Nb₂Ru (space group P3̄m1, No. 164) was studied in PBEsol+DMFT, where its maximum dynamically screened moment of a d shell in the paramagnetic state equals 0.050 Bohr magnetons, its largest instantaneous d-shell moment m_inst equals 1.724 Bohr magnetons and its quasiparticle mass renormalisation equals 1.115.
CdSn₃Se₄ (space group R3̄m, No. 166) was studied in DFT (PBEsol), where its computed energy gap equals 0.00 eV.
Ag8CuIn3 (space group P3m1) was studied in HISS, where its DOS near EF (about ±0.4 eV) equals 0.218 states/eV per atom.
Within DFT (PBEsol), NiPtTe10 (space group C2/m) is found to have a DOS near EF (about ±0.4 eV) of 0.435 states/eV per atom.
Within rev-vdW-DF2, NbMoS₄ (space group P3̄m1, No. 164) is found to have a computed energy gap of 0.00 eV.
stannite Cu₂CdSnSe₄ (-1% strain applied along the [100] axis) was studied in r2SCAN meta-GGA, where its atomic volume equals 24.5 A^3/atom. When unstrained Cu2CdSnSe4 (I-42m) is measured, the volume is 24.26 Å³/atom (diffraction).
FeCu₁₂In₃ (space group P4/mmm, No. 123) (+1.5% strain applied along the [100] axis) was studied in DFT (PBEsol), where its DOS near EF (about ±0.4 eV) equals 0.444 states/eV per atom, its spin polarization P close to the Fermi level equals -33.86 %, its largest on-site spin moment equals 2.609 Bohr magnetons, its E(ε) − E(0) equals 0.262 meV per atom and its applied uniaxial stress (σ > 0 for tension) equals 0.439 GPa.
Within TPSS, ordered In₀.₅Al₀.₅P₀.₂₅Sb₀.₇₅ (space group P4̄m2, No. 115) is found to have a conduction-band effective mass of 0.06 mₑ.
Ag₂O₃ (space group Fdd2, No. 43) (+3.38% [010]/[001] shear strain) was studied in HSE06 hybrid DFT, where its computed lowest direct bandgap equals 2.023 eV, its E(ε) − E(0) equals 2.550 meV per atom and its shear component of the stress tensor equals 1.905 GPa.
Within optPBE-vdW, SnBiSe3 (space group R-3) is found to have a heat of formation of -0.33 eV/atom.
WAs₂ (space group C2/m, No. 12) (+2.4% biaxial strain parallel to (100)) was studied in PET-MAD-S 1.6 (machine-learned potential), where its atomic volume equals 17.7 A^3/atom.
FeNbF6 (space group Fm-3m) (at 3 GPa) was studied in r2SCAN meta-GGA (remark: doubtful: the run may have ended in a false, metastable or unconverged electronic or spin state), where its DOS near EF (about ±0.2 eV) equals 0.564 states/eV per atom and its spin polarization P close to the Fermi level equals -100 %.